DFT results

| Crystal | Symmetry | Case | Method | Remark | Calculated electronic band gap [eV] | experiment |
|---|---|---|---|---|---|---|
| calcium magnesium antimonide (CaMg<sub>2</sub>Sb<sub>2</sub>) | P-3m1, no. 164 | +1.2% [1-100] uniaxial strain | PBE0@PBE | - | 1.9 | - |
| α-Ga4GeO8 | C2/m | - | PBE+D3(BJ) | - | 2.2 | - |
| 27R-SiC | R3m | - | LDA | - | 2.0 | SiC (phase not stated): band gap 3.0 eV (indirect, at low temperature) |
| sodium sulfide (Na<sub>2</sub>S) | Fm-3m, no. 225 | at a pressure of 4 GPa | GW (G0W0 from PBE) | - | 4.7 | - |
| tin platinum telluride (SnPt<sub>2</sub>Te<sub>6</sub>) | - | free-standing 2D crystal | LDA | - | 0.3 | - |
| SiC<sub>7</sub> | P-43m, no. 215 | - | HSE06@PBE | - | 3.7 | - |
| strontium titanium oxide (SrTiO<sub>3</sub>) | P4mm, no. 99 | (001) in-plane biaxial strain of +1.6%, no out-of-plane cell relaxation | HSE06 | - | 3.3 | unstrained SrTiO3 (perovskite, Pm-3m): band gap 3.3 eV |
| InAl<sub>3</sub>P<sub>2</sub>Sb<sub>2</sub> | R3m, no. 160 | - | HSEsol | - | 1.1 | - |
| In<sub>2</sub>NSb | R3m, no. 160 | -0.75% [11-20] uniaxial strain | PBE | - | 0.0 | - |
| calcium lanthanum tantalum oxide (CaLaTa<sub>2</sub>O<sub>6</sub>) | Fm-3m, no. 225 | - | r²SCAN | - | 0.0 | - |
| Li<sub>6</sub>CS | P-6m2, no. 187 | (0001) in-plane biaxial strain of +3%, no out-of-plane cell relaxation | AM05 | - | 0.0 | - |
| In2SeS | - | sheet, +2.4% biaxial strain in its plane | HSE06 | - | 2.3 | - |
| BaZnSe2 | P3m1 | at 2 GPa | HSE06@PBE | - | 1.4 | - |
| hafnium zirconium selenide (HfZrSe<sub>4</sub>) | Cmmm, no. 65 | at a pressure of 4 GPa | PBEsol | - | 0.0 | - |
| Ge<sub>7</sub>Si<sub>3</sub> | R3m, no. 160 | +4.5% [0001] uniaxial strain, lateral dimensions fixed | HSE06 | doubtful: the step to a band edge, which was taken from another method's bands, may not hold here | 0.5 | - |
| zinc gallium aluminum oxide (Zn<sub>2</sub>Ga<sub>3</sub>AlO<sub>8</sub>) | R-3m, no. 166 | (0001)-plane biaxial strain: -0.75% | PBE0@PBE | - | 5.4 | - |
| silver gold iodide (Ag<sub>3</sub>AuI<sub>4</sub>) | P3m1, no. 156 | (0001)-plane biaxial strain: -1.5% | PBE+D3(BJ) | - | 0.9 | - |
| WVAs2Cl2 | P-6m2 | at 2 GPa | PBE+D3(BJ) | - | 0.0 | - |
| magnesium bismuth tin oxide (MgBi<sub>2</sub>SnO<sub>6</sub>) | Cm, no. 8 | - | HSE06 | - | 4.1 | - |
| potassium sodium chloride (K<sub>2</sub>Na<sub>3</sub>Cl<sub>5</sub>) | I4/mmm, no. 139 | - | r²SCAN | - | 5.6 | - |
| zinc tin oxide (ZnSnO<sub>3</sub>) | R32, no. 155 | (0001)-plane biaxial strain: +2.4% | HSE06@PBE | - | 2.5 | ZnSnO3 (phase not stated): band gap 3.5 eV (1e+20 carriers per cm³) |
| beta-tridymite SiO<sub>2</sub> | P6<sub>3</sub>/mmc, no. 194 | - | revTPSS | - | 5.8 | SiO2 (P3221): optical gap 8.5 eV (the onset of absorption, not the exciton's peak, at 80 K, by optical absorption, on a single crystal) |
| niobium tungsten molybdenum selenide (NbWMo<sub>2</sub>Se<sub>8</sub>) | Pmm2, no. 25 | (010)-plane biaxial strain: +3% | r²SCAN | - | 0.0 | - |
| CsCl-type RbI | - | (001)-plane biaxial strain: +1% | HSE06@PBE | - | 4.4 | unstrained RbI (rocksalt, Fm-3m): band gap 6.1 eV |
| MnO2 | Fd-3m | -0.75% biaxial strain in the (001) plane | PBEsol | - | 0.3 | unstrained MnO2 (P42/mnm): band gap 0.26 eV (powder) |
| inverse spinel Mg<sub>2</sub>SnO<sub>4</sub> | Imma, no. 74 | strained +4.5% in shear between [010] and [001] | PBE | - | 2.5 | - |
| gallium aluminum nitride (GaAlN<sub>2</sub>) | R-3m, no. 166 | at a pressure of 12 GPa | PBEsol | - | 2.6 | - |
| GeTiO<sub>4</sub> | P312, no. 149 | constrained to the GeSiO<sub>4</sub> lattice | PBE0 | - | 6.7 | - |
| lead hafnium titanium oxide (Pb<sub>2</sub>HfTiO<sub>6</sub>) | Fm-3m, no. 225 | (001)-plane biaxial strain: +1.5% | PBEsol0 | doubtful: the step to a band edge, which was taken from another method's bands, may not hold here | 4.5 | - |
| rorisite (CaFCl) | - | - | PBE | - | 5.6 | - |
| L10 PdZn | P4/mmm, no. 123 | - | rSCAN | - | 0.0 | - |
| rock-salt CaSe | Fm-3m | - | HSE06@PBE | - | 3.2 | band gap 3.85 eV (NaCl structure, 2 K, indirect, X-Gamma) |